First-principles data

Crystal & Symmetry & System & Method & Remark & Largest on-site spin moment [μB] & experiment \\
\hline
CuCo2As2O8 & P-1 & - & GGA-PBEsol & - & 2.587 & - \\
BaNiF$_{4}$ & Cmc2$_{1}$, no. 36 & (010) face, 21.6 Å thick & GGA-PBEsol & - & 1.636 & - \\
BaCoO$_{3}$ & Cmcm, no. 63 & (010) face, 9.6 Å thick & GGA-PBEsol & doubtful: the cells may be in different spin or electronic states, so their differences needn't come from the stated change & 1.552 & - \\
Ag$_{2}$CrGaF$_{8}$ & Cmmm, no. 65 & - & HSE & - & 2.554 & - \\
Na$_{3}$ErCl$_{6}$ & P2$_{1}$/c, no. 14 & - & MS0 & - & 2.912 & - \\
RbUO3 & Pm-3m & - & TASK & - & 1.152 & ordered moment = 0.2 μB (for U, low-temperature neutron powder diffraction) \\
TlMnAsI$_{6}$ & P312, no. 149 & (11-20) face, 11.0 Å thick & GGA-PBEsol & - & 4.393 & - \\
Ca3FeN3 & Cmcm & (001) surface, 7.4 Å film & HISS & - & 2.521 & - \\
RbDyO$_{2}$ & R-3m, no. 166 & (11-20) face, 3.5 Å thick & GGA-PBEsol & - & 4.770 & - \\
Rb$_{3}$IrO$_{4}$ & I4/mmm, no. 139 & - & vdW-DF2 & - & 0.928 & - \\
MgLa$_{2}$MnO$_{6}$ & R-3, no. 148 & (11-20) face, 11.0 Å thick & r²SCAN & doubtful: the result may have an error that comes from the set-up or the analysis & 2.579 & - \\
AuCoS$_{2}$ & R-3m, no. 166 & (10-10) face, 3.8 Å thick & r²SCAN & - & 2.131 & - \\